Relaxed structures from a DFT study of W on Ga's site in ZnInGaO4 (R3m)

They can include metastable forms and reference structures, such as a clean host or a free molecule. Learned potentials proposed many of the starting structures, and made any amorphous part.

A periodic cell (Ga8In9O36WZn9, charge +3), relaxed in r2SCAN with forces of up to 0.27 eV/Å left:
63
Lattice="-4.966 -8.6013 0 4.966 -8.6013 0 -1.6553 -4.7785 8.5883" pbc="T T T"
Zn -1.655 -14.327 0.007
Zn -4.956 -8.612 0.012
Zn 1.645 -8.611 0.006
Zn -0.016 -5.729 0.014
O 1.654 -6.692 0.542
O 0.037 -15.27 0.591
O -1.621 -12.399 0.59
O 1.655 -12.425 0.599
O -3.303 -9.565 0.556
O -0.007 -9.604 0.59
O 3.307 -9.605 0.592
O -1.691 -6.684 0.614
O -0.026 -3.801 0.614
O 0.004 -17.207 2.506
Ga -0.069 -15.331 2.523
O -1.671 -14.342 2.497
O 1.661 -14.258 2.528
Ga -1.722 -12.46 2.531
W 1.654 -12.425 2.527
O -3.305 -11.468 2.523
O 0.068 -11.51 2.518
O 3.246 -11.516 2.53
Ga -3.305 -9.562 2.512
Ga -0.003 -9.484 2.531
Ga 3.31 -9.481 2.523
O -1.654 -8.608 2.523
O 1.652 -8.587 2.498
Ga -1.579 -6.739 2.55
Ga 1.653 -6.69 2.516
O 0.016 -5.745 2.502
Ga 0.08 -3.867 2.55
O -1.666 -18.22 4.432
O 0.045 -15.254 4.432
O 1.65 -12.423 4.443
O -3.304 -9.563 4.449
O -3.316 -15.29 4.464
O -5.013 -12.411 4.463
O -1.597 -12.398 4.452
O 0.006 -9.625 4.451
O -1.692 -6.657 4.462
In 0.006 -17.207 5.461
In -1.657 -14.327 5.507
In -3.303 -11.46 5.512
In -1.66 -8.614 5.511
In 1.647 -8.606 5.507
In 1.652 -14.378 5.64
In 3.345 -11.446 5.64
In 0.002 -5.737 5.557
In -0.05 -11.442 5.688
O -1.633 -16.26 6.535
O -3.303 -13.358 6.589
O 0.005 -13.387 6.617
O -4.944 -10.476 6.585
O -1.7 -10.487 6.643
O 1.662 -10.515 6.617
O -3.33 -7.685 6.585
O -0.015 -7.666 6.588
O -1.679 -4.765 6.624
Zn -1.744 -16.198 8.44
Zn -4.949 -10.608 8.48
Zn -3.223 -7.619 8.481
Zn -3.314 -13.381 8.555
Zn -0.005 -7.649 8.555

A periodic cell (Ga8In9O36WZn9, charge +2, atomic moments summing to 0.9 μB), relaxed in r2SCAN with forces of up to 0.45 eV/Å left:
63
Lattice="-4.966 -8.6013 0 4.966 -8.6013 0 -1.6553 -4.7785 8.5883" pbc="T T T"
Zn -1.643 -14.321 0
Zn -4.954 -8.611 0.01
Zn 1.655 -8.606 0.007
Zn 0 -5.724 0.003
O 1.65 -12.422 0.518
O 1.666 -6.686 0.544
O 0.036 -15.275 0.59
O -1.629 -12.4 0.581
O -3.295 -9.559 0.557
O -0.002 -9.58 0.578
O 3.314 -9.589 0.578
O -1.675 -6.682 0.596
O -0.006 -3.804 0.592
O 0.003 -17.224 2.504
Ga -0.063 -15.349 2.526
O -1.655 -14.333 2.5
O 1.673 -14.323 2.529
W 1.635 -12.491 2.511
Ga -1.699 -12.438 2.526
O -3.307 -11.467 2.523
O 0.056 -11.483 2.509
O 3.263 -11.503 2.535
Ga -3.299 -9.563 2.513
Ga 0.013 -9.508 2.526
Ga 3.308 -9.528 2.521
O -1.642 -8.615 2.523
O 1.663 -8.586 2.497
Ga -1.57 -6.744 2.54
Ga 1.664 -6.685 2.514
O 0.021 -5.738 2.493
Ga 0.046 -3.843 2.538
O -1.655 -18.178 4.446
O 0.042 -15.259 4.441
O -3.31 -15.282 4.462
O -4.981 -12.423 4.462
O -1.603 -12.403 4.454
O 1.652 -12.413 4.503
O -3.299 -9.553 4.455
O 0.012 -9.595 4.459
O -1.674 -6.659 4.462
In 0.008 -17.198 5.497
In -1.652 -14.323 5.521
In -3.296 -11.464 5.514
In -1.647 -8.603 5.524
In 1.656 -8.598 5.521
In 1.661 -14.349 5.637
In 3.329 -11.456 5.587
In 0.009 -5.73 5.559
In -0.015 -11.449 5.655
O -1.639 -16.242 6.553
O -3.298 -13.358 6.594
O -0.004 -13.388 6.624
O -4.949 -10.495 6.571
O -1.68 -10.493 6.627
O 1.673 -10.495 6.62
O -3.313 -7.665 6.592
O -0.003 -7.651 6.594
O -1.652 -4.768 6.629
Zn -1.706 -16.211 8.477
Zn -4.949 -10.581 8.482
Zn -3.257 -7.637 8.519
Zn -3.305 -13.377 8.555
Zn 0.003 -7.643 8.558

A periodic cell (Ga8In9O36WZn9, charge +2, atomic moments summing to 0.9 μB), relaxed in r2SCAN with forces of up to 0.18 eV/Å left:
63
Lattice="-4.966 -8.6013 0 4.966 -8.6013 0 -1.6553 -4.7785 8.5883" pbc="T T T"
Zn 1.638 -8.616 0.003
Zn -0.031 -5.728 0.002
Zn 3.3 -5.734 0.004
Zn -0.002 -0.018 0.003
O 1.645 -12.425 0.519
O 1.638 -6.694 0.54
O 0.004 -15.291 0.574
O -1.64 -12.406 0.585
O -3.312 -9.572 0.554
O -0.021 -9.597 0.588
O 3.299 -9.595 0.58
O -1.691 -6.694 0.576
O -0.033 -3.806 0.585
O -0.004 -17.207 2.508
Ga -0.044 -15.317 2.516
O -1.676 -14.346 2.498
O 1.648 -14.274 2.493
Ga -1.753 -12.463 2.529
W 1.582 -12.377 2.518
O -3.337 -11.472 2.514
O -0.007 -11.482 2.53
O 3.255 -11.513 2.526
Ga -3.32 -9.564 2.51
Ga -0.028 -9.467 2.527
Ga 3.308 -9.515 2.517
O -1.679 -8.59 2.518
O 1.646 -8.597 2.493
Ga -1.631 -6.704 2.524
Ga 1.641 -6.695 2.51
O -0.002 -5.745 2.486
Ga 0.026 -3.857 2.534
O -1.675 -18.2 4.439
O 0.017 -15.268 4.437
O -0.007 -9.611 4.45
O -3.329 -15.295 4.457
O -5.001 -12.425 4.462
O -1.625 -12.406 4.455
O 1.652 -12.43 4.501
O -3.314 -9.57 4.452
O -1.684 -6.67 4.454
In -0.008 -17.209 5.482
In -1.668 -14.332 5.511
In -3.319 -11.471 5.529
In -1.667 -8.608 5.514
In 1.638 -8.608 5.515
In 1.644 -14.354 5.601
In 3.315 -11.464 5.61
In -0.011 -5.739 5.551
In -0.034 -11.459 5.669
O -1.656 -16.255 6.545
O -3.313 -13.374 6.592
O -0.021 -13.397 6.622
O -4.968 -10.496 6.586
O -1.695 -10.495 6.625
O 1.65 -10.5 6.622
O -3.331 -7.668 6.573
O -0.019 -7.663 6.589
O -1.671 -4.781 6.624
Zn -1.723 -16.218 8.461
Zn -4.977 -10.561 8.516
Zn -3.281 -7.636 8.496
Zn -3.326 -13.385 8.554
Zn -0.017 -7.654 8.555

A periodic cell (Ga24In25O100WZn25, charge +3), relaxed in r2SCAN with forces of up to 0.13 eV/Å left:
175
Lattice="-8.2766 -4.7785 8.5883 0 9.557 8.5883 -8.2766 4.7785 -8.5883" pbc="T T T"
Ga -9.925 3.824 -6.079
Ga -6.624 3.825 -6.079
O -8.274 4.778 -6.072
Ga -8.274 6.684 -6.079
O -9.939 3.818 -4.124
O -6.614 3.818 -4.124
O -8.276 6.698 -4.124
In -9.939 1.909 -3.068
In -6.614 1.909 -3.068
In -11.592 4.772 -3.071
In -8.277 4.778 -3.108
In -4.96 4.773 -3.068
In -9.929 7.653 -3.071
In -6.623 7.653 -3.068
In -13.247 1.907 -3.034
In -3.304 1.907 -3.034
In -8.275 10.519 -3.034
O -11.576 2.874 -1.972
O -8.277 2.875 -2.015
O -4.977 2.874 -1.971
O -9.926 5.731 -2.018
O -6.628 5.73 -2.015
O -8.276 8.588 -1.972
Zn -8.275 2.76 -0.117
Zn -10.03 5.791 -0.122
Zn -6.528 5.786 -0.116
Zn -11.593 2.863 -0.017
Zn -4.957 2.862 -0.014
Zn -8.276 8.609 -0.017
O -13.236 1.914 0.552
O -9.901 1.931 0.601
O -6.651 1.93 0.602
O -3.313 1.913 0.552
O -11.555 4.795 0.6
O -8.276 4.779 0.591
O -4.997 4.795 0.602
O -9.929 7.609 0.6
O -6.623 7.609 0.601
O -8.276 10.506 0.552
Ga -11.602 -0.969 2.522
Ga -8.275 -0.97 2.526
Ga -4.948 -0.969 2.522
O -13.246 -0.006 2.509
O -9.94 -0.025 2.509
O -6.61 -0.026 2.51
O -3.303 -0.007 2.51
Ga -10.023 1.842 2.537
Ga -6.526 1.841 2.539
Ga -13.276 1.89 2.517
Ga -3.272 1.889 2.517
O -4.934 2.849 2.506
O -14.903 2.865 2.508
O -11.615 2.851 2.509
O -8.273 2.949 2.521
O -1.646 2.865 2.51
Ga -11.691 4.734 2.538
Ga -4.858 4.732 2.539
Ga -14.915 4.77 2.522
W -8.276 4.778 2.514
Ga -1.634 4.77 2.522
O -13.266 5.738 2.509
O -9.862 5.693 2.52
O -6.689 5.69 2.521
O -3.283 5.737 2.51
Ga -13.253 7.652 2.526
Ga -3.298 7.652 2.526
Ga -9.945 7.758 2.538
Ga -6.606 7.758 2.537
O -11.602 8.62 2.509
O -8.276 8.633 2.509
O -4.949 8.62 2.509
Ga -11.588 10.532 2.522
Ga -4.962 10.532 2.522
Ga -8.275 10.553 2.517
O -9.932 11.474 2.508
O -6.617 11.475 2.509
O -8.277 4.778 4.427
O -11.586 -0.96 4.472
O -8.276 -0.952 4.467
O -4.967 -0.961 4.473
O -13.237 1.914 4.47
O -9.888 1.94 4.451
O -6.664 1.939 4.453
O -3.317 1.915 4.47
O -14.901 4.781 4.472
O -11.542 4.803 4.453
O -5.011 4.801 4.453
O -1.652 4.782 4.473
O -13.238 7.643 4.468
O -9.93 7.593 4.453
O -6.624 7.593 4.452
O -3.314 7.643 4.467
O -11.59 10.514 4.472
O -8.276 10.507 4.47
O -4.962 10.514 4.472
In -8.277 -2.872 5.543
In -9.932 -0.022 5.545
In -6.621 -0.021 5.546
In -11.593 2.864 5.539
In -4.963 2.865 5.542
In -13.262 5.744 5.546
In -3.293 5.744 5.546
In -14.901 8.603 5.543
In -11.605 8.613 5.546
In -8.277 8.607 5.539
In -4.947 8.612 5.545
In -1.652 8.604 5.543
In -8.275 2.82 5.661
In -9.973 5.758 5.666
In -6.58 5.756 5.661
O -9.932 -1.915 6.604
O -6.621 -1.916 6.604
O -8.276 0.92 6.624
O -11.578 0.961 6.598
O -4.973 0.961 6.598
O -13.234 3.826 6.599
O -9.925 3.825 6.608
O -6.628 3.826 6.609
O -3.318 3.826 6.598
O -14.902 6.692 6.605
O -11.62 6.709 6.624
O -8.275 6.683 6.608
O -4.935 6.707 6.624
O -1.651 6.692 6.604
O -9.931 9.547 6.599
O -6.622 9.546 6.598
O -13.247 9.559 6.605
O -3.307 9.558 6.604
Zn -9.926 -1.92 8.568
Zn -6.624 -1.919 8.568
Zn -8.275 0.931 8.602
Zn -11.57 0.957 8.568
Zn -4.98 0.957 8.568
Zn -13.233 3.834 8.569
Zn -9.934 3.819 8.609
Zn -6.617 3.82 8.609
Zn -3.319 3.835 8.569
Zn -14.902 6.696 8.568
Zn -11.607 6.701 8.602
Zn -8.274 6.693 8.609
Zn -4.944 6.701 8.602
Zn -1.65 6.697 8.568
Zn -9.937 9.542 8.569
Zn -6.614 9.541 8.568
Zn -13.25 9.557 8.568
Zn -3.301 9.556 8.568
O -8.275 -2.871 9.137
O -9.942 -0.011 9.142
O -6.608 -0.01 9.142
O -11.599 2.859 9.142
O -8.275 2.856 9.13
O -4.953 2.859 9.142
O -13.257 5.728 9.142
O -9.94 5.739 9.128
O -6.611 5.739 9.13
O -3.295 5.728 9.142
O -14.9 8.603 9.137
O -11.589 8.616 9.142
O -8.276 8.615 9.142
O -4.962 8.616 9.142
O -1.651 8.602 9.137
O -8.274 0.954 11.079
Ga -8.275 2.866 11.113
O -9.928 3.823 11.074
O -6.622 3.824 11.076
Ga -9.931 5.734 11.112
Ga -6.619 5.734 11.113
O -11.586 6.689 11.077
O -8.275 6.686 11.075
O -4.963 6.689 11.079
O -8.277 2.866 13.055
O -9.933 5.735 13.055
O -6.621 5.735 13.055
O -8.276 4.778 15.186
Zn -8.276 4.778 17.151

A periodic cell (Ga24In25O100WZn25, charge +2, atomic moments summing to 0.9 μB), relaxed in r2SCAN with forces of up to 0.20 eV/Å left:
175
Lattice="-8.2766 -4.7785 8.5883 0 9.557 8.5883 -8.2766 4.7785 -8.5883" pbc="T T T"
Ga -9.927 3.822 -6.068
Ga -6.624 3.822 -6.068
O -8.275 4.777 -6.068
Ga -8.275 6.686 -6.068
O -9.937 3.819 -4.118
O -6.616 3.819 -4.117
O -8.276 6.696 -4.117
In -9.938 1.907 -3.063
In -6.616 1.906 -3.063
In -11.59 4.772 -3.057
In -8.277 4.78 -3.084
In -4.963 4.773 -3.053
In -9.932 7.651 -3.059
In -6.622 7.651 -3.054
In -13.245 1.907 -3.029
In -3.309 1.907 -3.03
In -8.276 10.514 -3.033
O -11.576 2.869 -1.968
O -8.277 2.869 -2.013
O -4.977 2.868 -1.969
O -9.931 5.733 -2.009
O -6.624 5.733 -2.004
O -8.278 8.591 -1.972
Zn -8.275 2.796 -0.103
Zn -9.987 5.767 -0.089
Zn -6.575 5.76 -0.076
Zn -11.588 2.865 -0.009
Zn -4.963 2.864 -0.008
Zn -8.278 8.603 -0.012
O -8.28 4.784 0.525
O -13.235 1.912 0.557
O -9.903 1.924 0.602
O -6.648 1.921 0.6
O -3.315 1.911 0.557
O -11.564 4.789 0.593
O -4.988 4.787 0.589
O -9.933 7.621 0.588
O -6.624 7.622 0.585
O -8.277 10.506 0.556
Ga -11.605 -0.975 2.526
Ga -8.275 -0.973 2.529
Ga -4.947 -0.976 2.526
O -13.245 -0.005 2.512
O -9.942 -0.033 2.515
O -6.608 -0.034 2.515
O -3.306 -0.005 2.513
Ga -10.02 1.835 2.542
Ga -6.526 1.834 2.543
Ga -13.266 1.897 2.524
Ga -3.284 1.898 2.523
O -14.9 2.864 2.51
O -11.605 2.859 2.512
O -8.265 2.879 2.537
O -4.944 2.857 2.508
O -1.65 2.865 2.513
W -8.296 4.7 2.521
Ga -14.909 4.772 2.526
Ga -11.656 4.755 2.539
Ga -4.91 4.756 2.538
Ga -1.647 4.773 2.526
O -13.258 5.736 2.513
O -9.878 5.721 2.521
O -6.678 5.709 2.519
O -3.3 5.734 2.512
Ga -13.249 7.649 2.528
Ga -3.306 7.647 2.527
Ga -9.94 7.721 2.539
Ga -6.617 7.706 2.536
O -11.595 8.611 2.512
O -8.277 8.618 2.51
O -4.961 8.605 2.51
Ga -11.586 10.521 2.526
Ga -8.275 10.534 2.522
Ga -4.967 10.517 2.525
O -9.932 11.469 2.513
O -6.62 11.469 2.514
O -11.59 -0.962 4.478
O -8.277 -0.952 4.474
O -4.965 -0.962 4.479
O -13.236 1.913 4.474
O -9.897 1.93 4.46
O -6.652 1.927 4.464
O -3.319 1.913 4.474
O -14.899 4.778 4.476
O -11.555 4.793 4.462
O -8.279 4.794 4.504
O -4.995 4.788 4.465
O -1.656 4.78 4.476
O -13.238 7.642 4.473
O -9.933 7.617 4.468
O -6.624 7.619 4.465
O -3.316 7.642 4.473
O -11.591 10.511 4.477
O -8.277 10.504 4.473
O -4.963 10.509 4.476
In -8.278 -2.872 5.549
In -11.592 2.865 5.548
In -13.254 5.738 5.549
In -3.304 5.738 5.549
In -14.9 8.599 5.547
In -8.277 8.605 5.55
In -1.655 8.6 5.547
In -9.933 -0.017 5.551
In -6.621 -0.016 5.552
In -4.963 2.865 5.552
In -9.955 5.748 5.638
In -6.599 5.747 5.622
In -11.598 8.606 5.552
In -4.958 8.604 5.551
In -8.276 2.84 5.653
O -9.932 -1.916 6.611
O -6.621 -1.916 6.611
O -8.277 0.931 6.625
O -11.581 0.958 6.604
O -4.971 0.956 6.605
O -13.237 3.825 6.605
O -9.938 3.816 6.623
O -6.618 3.819 6.621
O -3.314 3.823 6.606
O -14.9 6.689 6.61
O -11.608 6.698 6.624
O -8.276 6.695 6.622
O -4.951 6.696 6.622
O -1.655 6.688 6.609
O -13.245 9.555 6.611
O -9.932 9.555 6.609
O -6.622 9.554 6.608
O -3.311 9.555 6.61
Zn -9.929 -1.918 8.576
Zn -6.623 -1.919 8.577
Zn -8.277 0.935 8.601
Zn -11.582 0.954 8.574
Zn -4.973 0.955 8.575
Zn -13.241 3.826 8.575
Zn -9.937 3.817 8.61
Zn -6.616 3.819 8.607
Zn -3.314 3.828 8.574
Zn -14.902 6.692 8.575
Zn -11.602 6.693 8.599
Zn -8.275 6.692 8.605
Zn -4.952 6.692 8.595
Zn -1.652 6.692 8.575
Zn -9.936 9.544 8.575
Zn -6.616 9.543 8.574
Zn -13.249 9.555 8.576
Zn -3.304 9.555 8.575
O -8.276 -2.871 9.144
O -9.943 -0.008 9.146
O -6.611 -0.008 9.145
O -11.599 2.859 9.146
O -8.276 2.857 9.136
O -4.955 2.859 9.146
O -13.254 5.727 9.146
O -9.938 5.736 9.138
O -6.614 5.736 9.14
O -3.3 5.728 9.145
O -14.9 8.6 9.144
O -11.59 8.609 9.146
O -8.276 8.612 9.15
O -4.962 8.607 9.146
O -1.652 8.6 9.144
O -8.277 0.951 11.086
Ga -8.276 2.863 11.114
O -9.931 3.82 11.082
O -6.622 3.82 11.085
Ga -9.933 5.73 11.115
Ga -6.619 5.731 11.116
O -11.59 6.682 11.086
O -8.275 6.683 11.085
O -4.962 6.683 11.089
O -8.278 2.864 13.06
O -9.934 5.733 13.061
O -6.62 5.733 13.062
O -8.277 4.776 15.194
Zn -8.276 4.777 17.16

A periodic cell (Ga8In9O36WZn9, charge +3), relaxed in HSE06:
63
Lattice="-4.966 -8.6013 0 4.966 -8.6013 0 -1.6553 -4.7785 8.5883" pbc="T T T"
Zn -4.956 -8.61 0.007
Zn -0.013 -5.729 0.005
O 1.653 -6.692 0.545
O 0.032 -15.273 0.601
O -1.626 -12.405 0.596
O 1.652 -12.424 0.615
O -3.305 -9.563 0.564
O -0.004 -9.596 0.597
O 3.308 -9.598 0.601
O -1.686 -6.683 0.617
O -0.023 -3.804 0.617
O 0.004 -17.207 2.514
Ga -0.073 -15.334 2.53
O -1.673 -14.345 2.506
O 1.66 -14.239 2.528
Ga -1.724 -12.465 2.534
W 1.655 -12.426 2.523
O -3.305 -11.472 2.53
O 0.083 -11.519 2.522
O 3.229 -11.523 2.53
Ga -3.304 -9.563 2.516
Ga 0 -9.48 2.534
Ga 3.31 -9.475 2.53
O -1.651 -8.608 2.53
O 1.653 -8.584 2.506
Ga -1.576 -6.739 2.548
Ga 1.654 -6.691 2.517
O 0.019 -5.747 2.506
Ga 0.08 -3.87 2.548
O -1.663 -18.214 4.437
O 0.042 -15.26 4.437
O 1.651 -12.424 4.419
O -3.315 -15.291 4.469
O -5.01 -12.412 4.459
O -1.601 -12.401 4.452
O -3.307 -9.562 4.456
O 0.005 -9.619 4.452
O -1.69 -6.66 4.459
In 0.005 -17.207 5.475
In -1.658 -14.327 5.506
In -3.303 -11.465 5.511
In -1.656 -8.612 5.511
In 1.645 -8.606 5.506
In 1.653 -14.373 5.628
In 3.341 -11.45 5.628
In 0.002 -5.737 5.55
In -0.046 -11.444 5.673
O -1.64 -16.257 6.536
O -3.306 -13.361 6.582
O 0.007 -13.385 6.598
O -4.947 -10.487 6.583
O -1.695 -10.491 6.623
O 1.662 -10.518 6.598
O -3.324 -7.676 6.583
O -0.015 -7.661 6.582
O -1.677 -4.767 6.608
Zn -1.752 -16.193 8.449
Zn -4.952 -10.614 8.49
Zn -3.219 -7.612 8.489
Zn -3.316 -13.381 8.558
Zn -0.008 -13.384 8.586
Zn 1.653 -10.507 8.586
Zn -0.004 -7.645 8.558

A periodic cell (Ga8In9O36WZn9, charge +2, net moment 1 μB), relaxed in HSE06 with forces of up to 0.26 eV/Å left:
63
Lattice="-4.966 -8.6013 0 4.966 -8.6013 0 -1.6553 -4.7785 8.5883" pbc="T T T"
Zn -4.952 -8.608 0.004
Zn 1.653 -8.603 0
O 1.655 -12.411 0.54
O 1.663 -6.687 0.549
O 0.037 -15.275 0.6
O -1.63 -12.404 0.589
O -3.296 -9.559 0.564
O -0.001 -9.579 0.584
O 3.315 -9.58 0.582
O -1.677 -6.682 0.603
O -0.007 -3.807 0.593
O 0.003 -17.223 2.509
Ga -0.072 -15.351 2.531
O -1.66 -14.338 2.507
O 1.674 -14.304 2.534
W 1.641 -12.49 2.524
Ga -1.703 -12.445 2.531
O -3.306 -11.469 2.527
O 0.066 -11.489 2.517
O 3.256 -11.504 2.525
Ga -3.299 -9.564 2.518
Ga 0.013 -9.505 2.531
Ga 3.308 -9.522 2.525
O -1.641 -8.616 2.527
O 1.662 -8.588 2.503
Ga -1.563 -6.747 2.541
Ga 1.662 -6.689 2.518
O 0.023 -5.739 2.5
Ga 0.048 -3.846 2.535
O -1.653 -18.182 4.449
O 0.042 -15.265 4.442
O -3.308 -15.286 4.467
O -4.984 -12.42 4.46
O -1.609 -12.405 4.455
O 1.656 -12.402 4.495
O -3.299 -9.555 4.461
O 0.011 -9.591 4.461
O -1.673 -6.665 4.459
In 0.01 -17.2 5.496
In -1.651 -14.325 5.516
In -3.298 -11.465 5.511
In -1.647 -8.604 5.521
In 1.656 -8.599 5.518
In 0.009 -5.731 5.549
In 1.662 -14.351 5.624
In 3.332 -11.454 5.585
In -0.017 -11.449 5.64
O -1.638 -16.244 6.548
O -3.3 -13.361 6.585
O 0.001 -13.386 6.607
O -4.949 -10.497 6.572
O -1.677 -10.497 6.614
O 1.671 -10.501 6.609
O -3.31 -7.661 6.582
O -0.003 -7.65 6.586
O -1.654 -4.768 6.613
Zn -1.704 -16.213 8.482
Zn -4.952 -10.571 8.491
Zn -3.259 -7.629 8.518
Zn -3.302 -19.103 8.586
Zn -3.307 -13.379 8.557
Zn -1.658 -10.506 8.586
Zn 0.003 -7.642 8.56

A periodic cell (Ga8In9O36WZn9, charge +1), relaxed in HSE06:
63
Lattice="-4.966 -8.6013 0 4.966 -8.6013 0 -1.6553 -4.7785 8.5883" pbc="T T T"
O 1.628 -12.411 0.468
O -0.012 -9.532 0.541
O 1.652 -6.683 0.54
O 0.014 -15.281 0.588
O -1.678 -12.417 0.557
O -3.307 -9.558 0.553
O 3.3 -9.585 0.576
O -1.681 -6.687 0.575
O -0.032 -3.804 0.583
O 0.054 -11.479 2.39
O -0.008 -17.232 2.496
Ga -0.09 -15.36 2.535
O 1.644 -14.392 2.535
O -1.669 -14.334 2.505
W 1.669 -12.58 2.507
Ga -1.67 -12.426 2.507
O -3.309 -11.47 2.515
Ga -3.307 -9.567 2.511
Ga 0.015 -9.543 2.497
Ga 3.295 -9.536 2.537
O -1.642 -8.629 2.515
O 1.654 -8.589 2.497
Ga -1.569 -6.757 2.513
Ga 1.653 -6.686 2.51
O 0.013 -5.736 2.49
Ga 0.02 -3.829 2.524
O 3.264 -11.466 2.605
O -1.605 -12.402 4.44
O 0.011 -9.592 4.444
O -1.668 -6.67 4.443
O -1.653 -18.136 4.472
O -3.316 -15.285 4.461
O 0.022 -15.283 4.456
O -4.963 -12.43 4.456
O 1.676 -12.401 4.524
O -3.309 -9.55 4.456
In 0 -17.193 5.528
In -1.653 -14.325 5.512
In -3.294 -11.465 5.497
In -1.649 -8.606 5.501
In 1.653 -8.594 5.525
In 0.004 -5.73 5.538
In 1.665 -14.343 5.603
In 0.002 -11.456 5.594
In 3.333 -11.453 5.553
O -1.658 -16.225 6.563
O -3.3 -13.358 6.567
O 0.001 -13.383 6.593
O -4.949 -10.509 6.562
O -1.667 -10.499 6.595
O 1.665 -10.496 6.6
O -3.302 -7.654 6.574
O -0.016 -7.65 6.574
O -1.644 -4.78 6.612
Zn -1.707 -16.211 8.519
Zn -3.321 -13.377 8.536
Zn -4.967 -10.548 8.493
Zn -3.306 -7.643 8.526
Zn -0.004 -13.375 8.57
Zn -1.666 -10.502 8.569
Zn 1.653 -10.502 8.567
Zn -0.021 -7.643 8.552
Zn -1.659 -4.789 8.585

A periodic cell (Ga8In9O36WZn9, charge +1, net moment 2 μB), relaxed in HSE06 with forces of up to 0.42 eV/Å left:
63
Lattice="-4.966 -8.6013 0 4.966 -8.6013 0 -1.6553 -4.7785 8.5883" pbc="T T T"
O 1.651 -12.426 0.441
O 1.653 -6.691 0.543
O 0.011 -15.286 0.569
O -1.66 -12.419 0.564
O -3.304 -9.564 0.553
O -0.011 -9.557 0.56
O 3.309 -9.58 0.572
O -1.672 -6.689 0.567
O -0.019 -3.813 0.574
O 0.005 -17.213 2.494
Ga -0.035 -15.324 2.522
O -1.66 -14.34 2.502
O 1.656 -14.346 2.526
Ga -1.693 -12.441 2.517
W 1.648 -12.435 2.504
O -3.309 -11.469 2.511
O 0.005 -11.468 2.461
Ga -3.307 -9.562 2.511
Ga -0.004 -9.516 2.516
Ga 3.317 -9.518 2.526
O -1.655 -8.608 2.516
O 1.657 -8.597 2.497
Ga -1.617 -6.722 2.518
Ga 1.655 -6.691 2.512
O 0.007 -5.74 2.489
Ga 0.042 -3.843 2.523
O 3.308 -11.471 2.552
O -1.653 -18.164 4.458
O -3.316 -15.291 4.46
O 0.009 -15.286 4.452
O -4.973 -12.434 4.457
O -1.624 -12.416 4.451
O -3.311 -9.561 4.456
O 0.005 -9.585 4.452
O -1.656 -6.678 4.453
O 1.655 -12.422 4.553
In 0.001 -17.2 5.522
In -1.656 -14.333 5.517
In -3.301 -11.472 5.508
In -1.652 -8.606 5.505
In 1.652 -8.603 5.52
In 0.003 -5.739 5.542
In 1.657 -14.346 5.571
In -0.008 -11.46 5.607
In 3.32 -11.462 5.57
O -1.661 -16.242 6.557
O -3.306 -13.37 6.576
O -0.013 -13.392 6.602
O -4.954 -10.515 6.561
O -1.672 -10.503 6.596
O 1.661 -10.493 6.606
O -3.303 -7.654 6.56
O -0.009 -7.656 6.58
O -1.645 -4.783 6.605
Zn -1.699 -16.223 8.508
Zn -3.315 -13.379 8.546
Zn -4.967 -10.553 8.505
Zn -3.285 -7.633 8.501
Zn -0.005 -13.386 8.572
Zn -1.664 -10.511 8.569
Zn 1.655 -10.51 8.572
Zn -0.009 -7.647 8.551
Zn -1.653 -4.785 8.576

A periodic cell (Ga8In9O36WZn9, charge +3), relaxed in DD-RSH-CAM:
63
Lattice="-4.966 -8.6013 0 4.966 -8.6013 0 -1.6553 -4.7785 8.5883" pbc="T T T"
Zn -4.955 -8.61 0.01
Zn 1.649 -8.605 0
Zn -0.011 -5.73 0.009
Zn 3.308 -5.731 0
O 0.031 -15.274 0.613
O -1.627 -12.406 0.607
O 1.654 -12.425 0.628
O -3.306 -9.562 0.577
O -0.004 -9.594 0.607
O 3.309 -9.597 0.613
O -1.685 -6.684 0.627
O 1.654 -6.692 0.557
O -0.022 -3.804 0.626
O 0.002 -17.206 2.515
Ga -0.078 -15.336 2.534
O -1.674 -14.346 2.506
O 1.659 -14.231 2.527
Ga -1.728 -12.469 2.537
W 1.654 -12.425 2.524
O -3.305 -11.473 2.53
O 0.09 -11.523 2.522
O 3.221 -11.527 2.528
Ga -3.304 -9.563 2.522
Ga 0.001 -9.475 2.537
Ga 3.309 -9.47 2.534
O -1.65 -8.607 2.53
O 1.654 -8.583 2.506
Ga -1.572 -6.74 2.549
Ga 1.654 -6.691 2.521
O 0.021 -5.748 2.507
Ga 0.083 -3.873 2.549
O -1.662 -18.21 4.437
O 0.04 -15.263 4.437
O -1.606 -12.403 4.45
O 1.653 -12.425 4.409
O 0.004 -9.614 4.449
O -3.314 -15.291 4.468
O -5.008 -12.412 4.456
O -3.308 -9.561 4.458
O -1.689 -6.663 4.455
In 0.005 -17.207 5.476
In -1.658 -14.327 5.501
In -3.304 -11.465 5.508
In -1.657 -8.612 5.508
In 1.645 -8.606 5.502
In 0.002 -5.737 5.542
In 1.653 -14.377 5.62
In 3.344 -11.449 5.62
In -0.049 -11.442 5.662
O -1.642 -16.256 6.529
O -3.308 -13.362 6.572
O 0.011 -13.382 6.584
O -4.949 -10.492 6.577
O -1.692 -10.493 6.612
O 1.661 -10.522 6.584
O -3.321 -7.673 6.576
O -0.015 -7.659 6.571
O -1.679 -4.766 6.594
Zn -1.753 -16.193 8.454
Zn -4.952 -10.616 8.494
Zn -3.218 -7.61 8.494
Zn -3.318 -13.382 8.563
Zn -0.004 -7.642 8.563
